Computed values

| formula | space group | system | method | remark | result | experiment |
|---|---|---|---|---|---|---|
| Nd2SrB15H2 | P4/mmm | - | DFT (r2SCAN) | - | bulk modulus B 127 GPa | - |
| Ta3S2 | Aem2 | - | r²SCAN+rVV10 | - | G 79 GPa; Young's modulus 199 GPa | - |
| AlZnAsTe | R3m | temperature: 300 | r²SCAN+rVV10 | - | lattice thermal conductivity along the c axis at 300 K (BTE, r2SCAN) 19.44 W/(m K) | - |
| HfBa2RbO4F | I4/mcm | - | r²SCAN, of the electrons alone, at long wavelengths | - | n_max − n_min 0.083; refractive index n 1.802 | - |
| CdMnFe4O8 | F-43m | - | r²SCAN+U | - | G 57 GPa; Young's modulus 153 GPa | - |
| TcMo4SiB2 | I4/mcm | spin-orbit: if heavy | isotropic Eliashberg theory in r²SCAN | - | superconducting critical temperature T_c (isotropic Migdal–Eliashberg, r2SCAN, with any spin–orbit coupling correction) 15.3 K | - |
| OsSm3 | Pnma | - | DFT (r2SCAN) | 4f moments left out | magnetization M 0.0 μB/atom | - |
| NbC8 | P6/mmm | - | PBEsol with the coupling to phonons | - | electronic specific heat coefficient γ 11.32 mJ/(mol K²) | - |
| Ga4BeNiNa2As3 | R3m | - | DFT (r2SCAN) | - | E_f -0.4 eV/atom | - |
| BaMo4O8 | P-1 | - | DFT (r2SCAN) | - | magnetization M 0.0 μB/atom | - |
| ZnCu14Si4 | I-42d | - | r²SCAN, for the best-conducting or the mean polarisation | - | lowest plasmon energy (best-conducting or mean polarization) 17.01 eV | - |
| 3C-carborundum | F-43m | - | a thermal average over PBEsol's bands (fitted to HSE06's) | - | electron conductivity effective mass (HSE06) 0.290 m_e | - |
| CuAg2O4 | P2_1/c | - | r²SCAN+U, with HSE06's ε∞ | - | highest phonon frequency at Γ with the non-analytical term correction 639 cm^-1 | - |
| Pt2Fe2O7 | P-1 | gap: G0W0, wavelength: 589, thickness: 500 | r²SCAN+U with independent particles and G0W0's gap | - | variation of the optical absorption onset with polarisation 0.15 eV; α at λ = 589 nm 0.16 per μm; photovoltaic efficiency limit for an absorber thickness of 500 nm 15.8 %; high-frequency dielectric constant ε_∞ in the independent-particle approximation 7.28 | - |
| Re3V5Th2Lu6B32 | Pm | - | DFT (r2SCAN) | - | E_f -0.7 eV/atom | - |
| Ni3U | P6_3/mmc | - | DFT (r2SCAN) | - | Fermi velocity v_F 1.52 10⁵ m/s | - |
| PtPbSe3 | Pnma | temperature: 600, bands: hse06, carriers: electrons, doping: 19 | AMSET without the carriers' screening of phonons (r²SCAN's bands fitted to HSE06's, with spin-orbit coupling) | - | n-type Seebeck coefficient S (10¹⁹ cm⁻³, 600 K, AMSET) -404 uV/K; (S²σ)_max (n-type, T = 600 K, AMSET) 30.8 μW/(cm K²); n-type PF_max at 600 K (AMSET, best axis) 44.5 μW/(cm K²); AMSET n-type PF_best/PF_worst at 600 K and the optimal doping for the best axis 2.1; maximum n-type thermoelectric figure of merit at 600 K for an assumed κ_L 1.10 | - |
| rock-salt PbTe | Fm-3m | no spin | r²SCAN+rVV10 | - | ρ 8.12 g/cm³; cohesive energy per atom 3.29 eV/atom | PbTe (Fm-3m): density = 8.16 g/cm³ (given as specific gravity), cohesive energy = 465 kJ/mol (heats of formation) |
| BiTe2 | C2/m | temperature: 600, bands: hse06, carriers: electrons, doping: 19 | strained cells' stresses (r²SCAN+rVV10) | - | P-wave modulus M as provided to AMSET 39 GPa | - |
| BeCrC2 | I-42d | - | DFT (r2SCAN) | - | G 56 GPa; Young's modulus 152 GPa | - |
| PtIr2 | P-3m1 | - | DFT (r2SCAN) | - | average volume per atom 15 Å³ per atom | - |
| IrNa3B | P4/nmm | - | DFT (r2SCAN) | - | mean interband contribution to Im ε between 800 and 2500 nm 6.3; volume-normalized absorption cross-section of a small spherical particle in water, averaged over λ = 700–1350 nm 10.9 μm² per μm³; volume-normalized absorption cross-section of a small spherical particle in water, averaged over λ = 400–700 nm 63.4 μm² per μm³ | - |
| Os3RuB4 | P-6m2 | - | hybrid DFT (HSE06) | - | calculated VBM–CBM gap 0.0 eV | - |
| Al7Ga3Se15 | Cc | - | Meep, on r²SCAN with the gap of HSE06 | - | ER of the wire-grid polarizer (WGP) at 193 nm 30.2 dB; TM transmittance of the wire-grid polarizer at 193 nm 27 % | - |
| Ga2ZnIrRhRuGe2 | Pnn2 | - | hybrid DFT (HSE06) | - | calculated VBM–CBM gap 0.0 eV | - |
| wurtzite zinc telluride | - | - | HSE06+D3 | - | E_f -0.5 eV/atom | ZnTe (F-43m): formation enthalpy = -119 kJ/mol (at 298 K) |
| Rb5TaTl2As4 | Pnma | - | r²SCAN+rVV10 | - | average volume per atom 34 Å³ per atom | - |
| Bi2Mg2Ba | P-3m1 | temperature: 900, bands: hse06, carriers: holes, doping: 19 | strained cells' stresses (r²SCAN) | - | P-wave modulus M as provided to AMSET 68 GPa | - |
| Zr2ScYN4 | R-3m | - | linear response in PBEsol | - | electron-phonon coupling constant λ 0.43 | - |
| GaCd2Ag2AsSe6 | Cm | - | TASK | - | calculated offset of the lowest direct gap above the band gap from the TASK meta-GGA 0.01 eV | - |
| MgBaSi | P4/nmm | - | Meep, on r²SCAN | - | ER of the wire-grid polarizer (WGP) at 365 nm 34.3 dB; TM transmittance of the wire-grid polarizer at 365 nm 65 % | - |
| GaSi2P | R3m | - | DFT (r2SCAN) | - | G 63 GPa; Young's modulus 154 GPa | - |